DFT results

Q: What does optB86b-vdW give for Ta4Ru3 (P6/mmm)?
A: The volume is 16 Å³ per atom.

Task: estimate the r2SCAN result for MgCdPb2P4 (I-4).
Answer: lowest Γ-point phonon frequency excluding acoustic modes (imaginary reported as negative) 55.80 cm^-1

Q: What does r²SCAN+D3(BJ)-ATM give for ZnAl2O4 spinel (-3% biaxial strain in the (110) plane) (remark: without LO-TO splitting)?
A: The highest phonon wavenumber at q = 0 (without LO–TO splitting) is 824 cm^-1.
Experimentally, unstrained ZnAl2O4 (Fd-3m) has a highest zone-centre phonon of 758 cm⁻¹ (single crystal, Raman).

Q: What does PBEsol give for BaTeBr (Immm)?
A: The lowest Γ-point phonon frequency excluding acoustic modes (imaginary reported as negative) is -26.31 cm^-1.

Q: What does HSE06 give for Ba2YZrO6 (C2/m) (-2.4% biaxial strain in the (001) plane)?
A: The volume is 15 Å³ per atom.

Q: What does HSE06 give for Sn4Se7S (R3m)?
A: The calculated E_g is 1.0 eV.

Q: What does r2SCAN give for RbK5P2 (P3m1) (-0.75% biaxial strain in the (0001) plane) (remark: without LO-TO splitting)?
A: The highest phonon wavenumber at q = 0 (without LO–TO splitting) is 173 cm^-1.

Q: What does HSE06 give for FeCo2PdN (P4/mmm) (+2.25% shear strain between [110] and [001])?
A: The lowest Γ-point phonon frequency excluding acoustic modes (imaginary reported as negative) is 153.0 cm^-1.

Q: What does PBEsol give for Pt6SiGe (I-42m)?
A: The crystallographic density D_x is 17.86 g/cm³, the mean distance to the closest neighbouring atom is 2.505 Å, the cell parameter a is 5.464 Å, the unit-cell edge length c is 7.916 Å and the mean Si-site bond distance (CN = 12) is 2.766 Å.

Task: estimate the HSE06 result for MnFe2S4 (C2/m) (remark: doubtful: the cells may be in different spin or electronic states, so their differences needn't come from the stated change).
Answer: net magnetic moment μ 0.7 μB/atom

Q: What does PBEsol give for ThTeF2 (Pmmn) (-2.4% uniaxial strain along [001])?
A: The lowest Γ-point phonon frequency excluding acoustic modes (imaginary reported as negative) is 65.40 cm^-1.

Task: estimate the WC result for CsKPdCl4 (Pmmm) (remark: doubtful).
Answer: hole effective mass (harmonic mean over directions) 4.259 mₑ

Q: What does PBEsol+D3(BJ) give for GaAlB2P4 (Amm2) (-3% biaxial strain in the (001) plane) (remark: without LO-TO splitting)?
A: The highest phonon wavenumber at q = 0 (without LO–TO splitting) is 705 cm^-1.

Task: estimate the PBEsol result for Ag2BiSbSe4 (P2/m).
Answer: lowest Γ-point phonon frequency excluding acoustic modes (imaginary reported as negative) 31.18 cm^-1

Task: estimate the HISS+SOC result for Pb2CaSnTe4 (P2/m).
Answer: calculated lowest direct bandgap 0.172 eV

Task: estimate the rev-vdW-DF2 result for Ba2RuAlO6 (Fm-3m) (remark: not the ground state).
Answer: net magnetic moment μ 0.3 μB/atom

Q: What does MGGAC give for Ga2Te5 (I4/m)?
A: The calculated lowest direct bandgap is 1.965 eV.
In experiments on Ga2Te5 (I4/m), the smallest direct gap is 1.36 eV (film, optical absorption corrected for scattering).

Q: What does HSE06 give for NbIr3Si4 (R3)?
A: The calculated E_g is 0.0 eV.

Task: estimate the PBEsol result for BaNi3Zn2 (P6/mmm) (remark: without LO-TO splitting).
Answer: highest phonon wavenumber at q = 0 (without LO–TO splitting) 271 cm^-1

Task: estimate the r²SCAN+D4+SOC result for Sr3CdS4 (Pm-3m).
Answer: heat of formation -2.0 eV atom⁻¹

Task: estimate the DD-PBE0 result for SrPbLaTaO6 (Cm) (on the lattice of BaSrLaTaO6).
Answer: calculated lowest direct bandgap 4.981 eV

Task: estimate the PBEsol result for BaMgSe2 (Cm).
Answer: static relative permittivity 15

Q: What does SevenNet-0 (machine-learned potential) give for VCrNi8 (P4/m) (+1.2% biaxial strain in the (001) plane)?
A: The lowest Γ-point phonon frequency excluding acoustic modes (imaginary reported as negative) is 130.5 cm^-1.

Q: What does PET-OMat-S+D3(BJ) (machine-learned potential) give for NSe2O (P-1) (at 1 GPa)?
A: The volume is 17 Å³ per atom.